Mo₃WSe₈ in R3m was studied in DFT (LDA), where its computed energy gap equals 0.9 eV. Within PBEsol+SOC, Hf5MoCo4 in P4/mmm (+4.5% shear strain between [100] and [001]) is found to have a computed energy gap of 0.0 eV. Within MS-PBEl, NpIr₂Si₂ in P4/nmm (+2.25% uniaxial strain along [001], other dimensions held) (remark: not the ground state) is found to have a computed energy gap of 0.0 eV. Cd₄Zn₂S₃Te₃ in Cm (-0.5% biaxial strain in the (001) plane) was studied in GW (G0W0@r²SCAN), where its computed energy gap equals 1.1 eV. δ′-Ti2N in I41/amd (+1.5% biaxial strain in the (110) plane) was studied in DFT (LDA), where its computed energy gap equals 0.0 eV. Ba₂ZnSeO₆ in Fm-3m was studied in DFT-PBEsol, where its computed energy gap equals 0.0 eV. Within r²SCAN+SOC, MgTiAg₄ in Cmmm (-1.5% uniaxial strain along [100]) is found to have a computed energy gap of 0.0 eV. AgCu3 in C2/m (+1.2% biaxial strain in the (001) plane) was studied in DFT-HSE06, where its computed energy gap equals 0.0 eV. Within DFT-r2SCAN, LaZnSi₂ in P2₁/m is found to have a computed energy gap of 0.0 eV. Within DFT-HSE06, KLi2Ag3O6 in C2/m is found to have a computed energy gap of 2.0 eV. Within DFT-HSE06, Ti₂Ni₂SiGe in P2₁/m (at 12 GPa) is found to have a computed energy gap of 0.0 eV. Within DFT-r2SCAN, La₂RhGa₄Ge₂ in I4/mmm is found to have a computed energy gap of 0.0 eV. Na2UF8 in I4/mmm (+2.4% biaxial strain in the (001) plane) was studied in DD-r²SCANH, where its computed energy gap equals 8.4 eV. Ba₃Sr₂CaPd₃Ag₃ in C2 (+2% biaxial strain in the (100) plane) was studied in DFT-r2SCAN, where its computed energy gap equals 0.0 eV. C₄Cl₃CoO₄Pb in R3 (on the lattice of C4Cl3CoO4Ge) was studied in HISS, where its computed energy gap equals 4.0 eV. Within DFT-PBEsol, cubic perovskite SrFeO3 in Pm-3m (-1% biaxial strain in the (111) plane) is found to have a computed energy gap of 0.0 eV. In the lab, SrFeO3 (Pm-3m) shows a band gap of 0.0 eV (film, ellipsometry). Within DFT-HSE06, V₃Se in I-42m (+4.5% uniaxial strain along [001]) is found to have a computed energy gap of 0.0 eV. Within DFT-HSE06, Cu₂ZnHfS₄ in P-42m is found to have a computed energy gap of 2.1 eV. Au2MoO4 in Fd-3m was studied in AM05, where its computed energy gap equals 0.6 eV. Within DD-r²SCANH, ScAl₆BN₈ in P3m1 is found to have a computed energy gap of 4.8 eV. Hf₄Fe₄Cu₂Rh₂AlIn₃ in Fmm2 (-1% biaxial strain in the (001) plane) was studied in DFT-HSE06, where its computed energy gap equals 0.0 eV. Within PBE0, MgAl₁₀O₁₆ in R3m (+0.8% uniaxial strain along [1-100]) is found to have a computed energy gap of 7.3 eV. Within DFT-HSE06, K₂ThCu₂S₄ in C2/m is found to have a computed energy gap of 2.1 eV. In the lab, K2ThCu2S4 (C2/m) shows an optical gap of 2.17 eV (at an unstated temperature, by optical spectroscopy). MgCdPbHgSe₄ in I-4 (at 4.5 GPa) was studied in PBE0, where its computed energy gap equals 2.3 eV. Within DFT-HSE06, CdGe₃C₂ in P3m1 is found to have a computed energy gap of 0.0 eV. Ge₃SiC₄ in P-6m2 (-2% uniaxial strain along [11-20]) was studied in DFT-HSE06, where its computed energy gap equals 2.3 eV. Fe₅Co₂Ni₅ in C2/m was studied in HSEsol, where its computed energy gap equals 0.0 eV. La₂SbO₂ in I4/mmm was studied in BEEF-vdW, where its computed energy gap equals 0.0 eV. Experiment gives La2SbO2 (anti-ThCr2Si2 type tetragonal, I4/mmm) a band gap of 0.17 eV (film, optical absorption). Within HSE12, MgMnF₆ in Fm-3m (spins up-down-up-down) is found to have a computed energy gap of 5.7 eV. Within sX-LDA, Cs2NiBrCl5 in I4mm (-1.2% biaxial strain in the (001) plane) is found to have a computed energy gap of 1.4 eV. C6H8N2O2 in P21/c was studied in HSE06+D3(BJ), where its computed energy gap equals 3.2 eV. Ca2AsI in P3m1 was studied in PBE0, where its computed energy gap equals 3.5 eV.